DFT results

| Crystal | Space group | Case | Method | Remark | Mean atomic volume [Å^3/atom] | experimental value |
|---|---|---|---|---|---|---|
| orthorhombic V₂ZrTiN₄ | Cmmm, no. 65 | - | DFT-PBEsol | not the ground state; doubtful | 10 | - |
| ZrNbV4 | F-43m | +0.5% uniaxial strain along [111] | PET-OMAD-S (machine-learned potential) | - | 15 | - |
| cubic Mg₃Ca | Fm-3m, no. 225 | - | r2SCAN-L | - | 25 | - |
| cubic Na₂CdPb | F-43m, no. 216 | - | DFT (LDA) | - | 23 | volume = 25.22 Å³/atom (diffraction) |
| trigonal In₂Al₄Sb₃As₃ | P3m1, no. 156 | - | r2SCAN+D3(BJ) | - | 27 | - |
| tetragonal Hf₃Pt₂Au | P4/mmm, no. 123 | - | DFT-PBEsol | - | 18 | - |
| cubic InN | - | [111] axis strained uniaxially by +2.4% | MS0 | - | 16 | unstrained InN (P63mc): volume = 15.39 Å³/atom (diffraction) |
| trigonal HgAs₂ | P-3m1, no. 164 | - | DFT-PBEsol | - | 22 | - |
| orthorhombic Ba₄Au₂CuAgAs₄ | Imm2, no. 44 | - | PET-MAD-S 1.6 (machine-learned potential) | - | 27 | - |
| rhombohedral ordered Sr₀.₅Ca₀.₅O | R-3m, no. 166 | biaxial ε_∥ = -1.5%, (11-20) plane | DFT-r2SCAN | - | 15 | - |
| cubic BaSnO3 | Pm-3m | - | DFT-PBEsol | - | 14 | volume = 13.87 Å³/atom (diffraction) |
| rhombohedral K₂H₆PbO₆ | R-3, no. 148 | - | MACE-MPA-0 (machine-learned potential) | doubtful: it relaxed to a cell whose proportions differ from the given one's by over 8% | 12 | - |
| eta-AuSn₄ | Ccce, no. 68 | [100] axis strained uniaxially by +0.8% | r2SCAN+SOC | - | 25 | unstrained AuSn4 (Aea2): volume = 24.84 Å³/atom (diffraction) |
| rhombohedral Na₃CrH₆ | R-3, no. 148 | - | B3PW91 | - | 11 | - |
| tetragonal MnGaAl₂ | I4/mmm, no. 139 | - | PET-OMat-S (machine-learned potential) | - | 14 | - |
| tetragonal Ca₃BN₃ | P4/mmm, no. 123 | - | rev-vdW-DF2 | - | 15 | volume = 14.78 Å³/atom (diffraction) |
| trigonal MoWSi₂C₄ | P3m1, no. 156 | - | DFT-PBEsol | - | 11 | - |
| rhombohedral BSe | R3m, no. 160 | - | DFT (LDA) | - | 16 | - |
| SrRhSi | P4/nmm | - | BEEF-vdW | - | 25 | - |
| Ti6N2O | P-31m | - | r2SCAN+rVV10 | - | 12 | - |
| orthorhombic CaPtGa₂Sn | Fmm2, no. 42 | - | mBEEF | - | 21 | - |
| cubic Ba₂TiFeO₆ | Fm-3m, no. 225 | - | DFT-r2SCAN | - | 13 | - |
| orthorhombic ZnGeO₃ | Amm2, no. 38 | - | r2SCAN+D3(BJ)-ATM | - | 14 | - |
| hexagonal TiPtAl | P6₃/mmc, no. 194 | [11-20] axis strained uniaxially by -1.2% | EAM (force field) | - | 16 | - |